With PET-OMat-S (machine-learned potential), we obtain for LaNi2B2C [I4/mmm] a volume of 11.7 Å³ per atom.
Calculations on MgHgS2 [P-4m2] with DFT-LDA yield a volume of 23.1 Å³ per atom.
Calculations on rock-salt HfN [Fm-3m] with DFT (PBEsol) yield a volume of 11.4 Å³ per atom. In experiments on HfN (Fm-3m), the volume is 11.53 Å³/atom (diffraction).
With rVV10, we obtain for L10 PdAg [P4/mmm] a volume of 16.8 Å³ per atom.
With PET-MAD-S 1.6 (machine-learned potential), we obtain for K2Te [Fm-3m] a volume of 45.2 Å³ per atom. Experimentally, K2Te (Fm-3m) has a volume of 46.50 Å³/atom (diffraction).
With WC, we obtain for Ti₂AlN MAX phase (biaxial ε∥ = -1.2%, (0001) plane) a volume of 12.7 Å³ per atom.
Calculations on rock-salt NaF (-2% uniaxial deformation along [110]) with DFT (PBEsol) yield a volume of 12.3 Å³ per atom. In experiments on unstrained NaF (Fm-3m), the volume is 12.44 Å³/atom (303 K, diffraction).
Calculations on AlBP₂ [P4̄m2, tetragonal] (biaxial ε∥ = -1.5%, (110) plane) with DFT-LDA yield a volume of 15.1 Å³ per atom.
With DFT (r2SCAN), we obtain for rock-salt LaTe [Fm-3m] a volume of 34.2 Å³ per atom. As measured, LaTe (Fm-3m) has a volume of 33.11 Å³/atom (diffraction).
With revPBE, we obtain for HfWAlC [P6̄m2, hexagonal] a volume of 14.9 Å³ per atom.
Calculations on B2 RuAl [Pm3̄m, cubic] (biaxial ε∥ = +1.6%, (001) plane) with SevenNet-0 (machine-learned potential) yield a volume of 13.8 Å³ per atom. When unstrained RuAl (Pm-3m) is measured, the volume is 13.39 Å³/atom (diffraction).
With DFT (PBEsol), we obtain for wurtzite Si₀.₅Ge₀.₅ (biaxial ε∥ = -2.4%, (0001) plane) a volume of 20.3 Å³ per atom.